DFT results

According to PBEsol, Hf2ZrTiN4 [P2/m] (+2% biaxial strain in the (100) plane) (remark: doubtful) has an E_strained − E_unstrained of 13.17 meV/atom.
At the MACE-MPA-0 (machine-learned potential) level, EuMnO2 [R-3m] (+2% biaxial strain in the (0001) plane) (remark: not the ground state) shows a volume of 14.4 A^3/atom.
According to PBEsol, silver(I) tungstate [Fd-3m, No. 227] has a density of 7.737 g/cm3, a mean distance to the closest neighbouring atom of 1.983 Å, an a-axis lattice constant of 9.268 Å and a mean bond length between the Ag site and its 6 nearest neighbours of 2.442 Å. In the lab, Ag2WO4 (Fd-3m) shows a = 9.35 Å (powder). In the lab, Ag2WO4 (high-temperature, Pnn2) shows a density of 7.88 g/cm³.
At the LDA level, GeN4O2Si2Ti [P1, No. 1] (under uniaxial strain of +2% in the [010] direction, other dimensions fixed) shows a computed energy gap of 2.32 eV.